We ran r²SCAN on TaTi4Al5 [P4/mmm] and found that its density of states within about 0.2 eV of the Fermi level is 0.716 states/eV per atom.
When LaAuSb₂ [P4/nmm, #129] is calculated with r²SCAN+SOC (remark: doubtful), the density of states within about 0.2 eV of the Fermi level is 0.255 states/eV per atom.
When Y₃TiN₄ [Cmmm, #65] is calculated with r²SCAN-L, the density of states within about 0.2 eV of the Fermi level is 0.214 states/eV per atom.
We ran rev-vdW-DF2 on Ag7Cu [Fm-3m] (on the lattice of Pt7Cu) and found that its density of states within about 0.2 eV of the Fermi level is 0.272 states/eV per atom.
Experiment gives unstrained Fe3Ga (Fm-3m) an ordered moment of 2.5 μB (for Fe). When L12 Fe₃Ga (applied [001]–[110] shear of +1.5%) is calculated with r²SCAN, the density of states within about 0.2 eV of the Fermi level is 0.392 states/eV per atom, the mean Fermi velocity is 3.581 10⁵ m/s, the spin polarisation near the Fermi level is -42.75 %, the largest spin moment on one atom is 2.589 μB, the energy relative to the unstrained cell is 1.112 meV/atom and the shear stress is 1.965 GPa.
When SbP3 [R32] (on the lattice of AsP3) is calculated with rSCAN, the density of states within about 0.2 eV of the Fermi level is 0.387 states/eV per atom and the mean Fermi velocity is 4.469 10⁵ m/s.
When RhPt₂ [Immm, #71] is calculated with r²SCAN-L, the density of states within about 0.2 eV of the Fermi level is 2.015 states/eV per atom and the mean Fermi velocity is 3.337 10⁵ m/s.
When EuAg₂Zn₂ [I4/mmm, #139] is calculated with GGA-PBEsol, the density of states within about 0.2 eV of the Fermi level is 1.050 states/eV per atom, the spin polarisation near the Fermi level is 52.47 % and the largest spin moment on one atom is 6.810 μB.
When HfNbCSn [P6₃mc, #186] is calculated with HSE, the density of states within about 0.2 eV of the Fermi level is 0.449 states/eV per atom.
When InHf₂Ti [P4/mmm, #123] is calculated with r²SCAN+SOC, the density of states within about 0.2 eV of the Fermi level is 0.937 states/eV per atom and the mean Fermi velocity is 2.831 10⁵ m/s.
We ran GGA-PBEsol on CoPtNi₂ [P4/mmm, #123] and found that its density of states within about 0.2 eV of the Fermi level is 1.411 states/eV per atom, its mean Fermi velocity is 2.699 10⁵ m/s, its spin polarisation near the Fermi level is -69.55 %, its shear modulus (Hill average) is 113.0 GPa, its Young's modulus (Hill average) is 292.7 GPa and its elastic constant C11 is 340.3 GPa.
When Mg₃Y₂La [P4/mmm, #123] is calculated with rMS-RPBEl, the density of states within about 0.2 eV of the Fermi level is 1.227 states/eV per atom.
We ran GGA-PBEsol on Sc₃C₂ [R3̄c, #167] and found that its density of states within about 0.2 eV of the Fermi level is 0.704 states/eV per atom, its shear modulus (Hill average) is 65.69 GPa, its Young's modulus (Hill average) is 169.3 GPa, its elastic constant C11 is 212.0 GPa, its elastic constant C12 is 102.3 GPa and its elastic constant C13 is 83.39 GPa.
We ran WC on ZrIrZnIn [F4̄3m, #216] and found that its density of states within about 0.2 eV of the Fermi level is 0.243 states/eV per atom and its mean Fermi velocity is 2.760 10⁵ m/s.
We ran SCAN+rVV10 on nickel monosilicide [Pmmn, #59] and found that its density of states within about 0.2 eV of the Fermi level is 0.252 states/eV per atom and its mean Fermi velocity is 6.230 10⁵ m/s.
We ran GGA-PBEsol on InRhPdZn [F4̄3m, #216] (fixed CdRhPdZn cell) and found that its density of states within about 0.2 eV of the Fermi level is 0.485 states/eV per atom and its mean Fermi velocity is 5.378 10⁵ m/s.
We ran GGA-PBEsol on SrLaCuIn [F4̄3m, #216] (fixed SrLaAuIn cell) and found that its density of states within about 0.2 eV of the Fermi level is 0.747 states/eV per atom, its mean Fermi velocity is 4.059 10⁵ m/s, its Drude plasma energy (mean over directions) is 3.969 eV and its resistivity times mean free path, ρλ (mean over directions) is 15.88 10⁻¹⁶ Ω m².
We ran GGA-PBEsol on ZrNi₂Sn [Fm3̄m, #225] and found that its density of states within about 0.2 eV of the Fermi level is 0.579 states/eV per atom, its mean Fermi velocity is 3.672 10⁵ m/s, its Drude plasma energy (mean over directions) is 3.966 eV and its resistivity times mean free path, ρλ (mean over directions) is 13.41 10⁻¹⁶ Ω m².
When SrZn₄Si₃ [P4/mmm, #123] is calculated with HSE, the density of states within about 0.2 eV of the Fermi level is 0.162 states/eV per atom.
We ran HISS on Hf₄CO₃ [P4/mmm, #123] and found that its density of states within about 0.2 eV of the Fermi level is 0.338 states/eV per atom.
When Cr₅Te [Cmmm, #65] (pressure: 8 GPa) is calculated with rMS-RPBEl, the density of states within about 0.2 eV of the Fermi level is 0.633 states/eV per atom.
We ran SCAN on MgZrZn [P4/nmm] (+3.6% biaxial strain in the (001) plane) and found that its density of states within about 0.2 eV of the Fermi level is 0.657 states/eV per atom.
When La₃GaO [P4/mmm, #123] is calculated with r²SCAN, the density of states within about 0.2 eV of the Fermi level is 0.895 states/eV per atom, the Drude plasma energy (mean over directions) is 3.951 eV, the Drude plasma energy (in the basal plane) is 4.320 eV, the Drude plasma energy (along c) is 3.081 eV, the resistivity times mean free path, ρλ (mean over directions) is 13.70 10⁻¹⁶ Ω m² and the resistivity times mean free path, ρλ (in the basal plane) is 11.61 10⁻¹⁶ Ω m².
We ran PBEsol+SOC on VMo [Fd3̄m, #227] and found that its density of states within about 0.2 eV of the Fermi level is 0.792 states/eV per atom and its mean Fermi velocity is 5.584 10⁵ m/s.
We ran r²SCAN+rVV10 on Sn₃Te₄ [R3̄m, #166] and found that its density of states within about 0.2 eV of the Fermi level is 0.504 states/eV per atom.
When C49 hafnium disilicide is calculated with SOGGA, the density of states within about 0.2 eV of the Fermi level is 0.230 states/eV per atom.
We ran HSE on ErPtBi [F-43m] and found that its density of states within about 0.2 eV of the Fermi level is 0.030 states/eV per atom, its spin polarisation near the Fermi level is -8.45 % and its largest spin moment on one atom is 3.022 μB.
When MoB2 (phase not stated) is measured, the Young's modulus is 569 GPa. When MoB2 [Pmmn] is calculated with BEEF-vdW, the density of states within about 0.2 eV of the Fermi level is 0.208 states/eV per atom, the shear modulus (Hill average) is 212.0 GPa, the Young's modulus (Hill average) is 508.6 GPa, the Poisson's ratio (Hill average) is 0.199, the longitudinal speed of sound in a polycrystal is 9.120 km/s and the transverse speed of sound in a polycrystal is 5.588 km/s.
When Ta₄Nb₃ [P6/mmm, #191] is calculated with GGA-PBEsol, the density of states within about 0.2 eV of the Fermi level is 0.952 states/eV per atom.
When LaAu3B [Pm-3m] is calculated with GGA-PBEsol, the density of states within about 0.2 eV of the Fermi level is 0.441 states/eV per atom, the shear modulus (Hill average) is 20.07 GPa, the Young's modulus (Hill average) is 57.22 GPa, the elastic constant C11 is 187.7 GPa, the elastic constant C12 is 97.35 GPa and the elastic constant C44 is 10.84 GPa.
We ran BLYP on Ir₂CoNi [C2/m, #12] (+1.5% uniaxial strain parallel to [100]) and found that its density of states within about 0.2 eV of the Fermi level is 1.398 states/eV per atom, its mean Fermi velocity is 3.296 10⁵ m/s, its spin polarisation near the Fermi level is -13.24 % and its largest spin moment on one atom is 1.601 μB.
We ran DFT-LDA on ruthenium monoboride [P6₃/mmc, #194] and found that its density of states within about 0.2 eV of the Fermi level is 0.244 states/eV per atom, its mean Fermi velocity is 6.926 10⁵ m/s and its energy relative to the P-6m2 structure is 81.08 meV/atom.